Benchmark for CaGeO3 wollastonite

### Transverse speed of sound
| source | value | notes |
|---|---|---|
| DFT-r2SCAN | 3.34 km/s | calculated |
| lab | 3.31 km/s | wollastonite |

### Volume
| source | value | notes |
|---|---|---|
| DFT-HSE06 | 14.58 Å³/atom | calculated |
| DFT-PBEsol | 14.44 Å³/atom | calculated |
| r2SCANh | 14.39 Å³/atom | calculated |
| r2SCAN+rVV10 | 14.3 Å³/atom | calculated |
| PET-OMAD-S (machine-learned potential) | 14.4 Å³/atom | calculated |
| rigid-ion Morse (force field) | 14.44 Å³/atom | calculated |
| DFT-r2SCAN | 14.47 Å³/atom | calculated |
| lab | 14.31 Å³/atom | diffraction |

### Bulk modulus
| source | value | notes |
|---|---|---|
| DFT-r2SCAN | 88 GPa | calculated |
| lab | 82 GPa | wollastonite |